Calculated properties

As measured, InSb (F-43m) has a volume of 34.12 Å³/atom (diffraction). Calculations on InSb with PBEsol+D3(BJ) yield an atomic volume of 34.0 Å3/atom.
With GFN1-xTB (tight binding), we obtain for In₄SbAsP₂ (P4̄2m) an atomic volume of 28.7 Å3/atom.
With SevenNet-l3i5 (machine-learned potential), we obtain for Cr₂Tl (I4/mmm) an atomic volume of 13.5 Å3/atom.
Calculations on Zn₅CdS₆ (P31m) with Stillinger-Weber (force field) yield an atomic volume of 20.6 Å3/atom.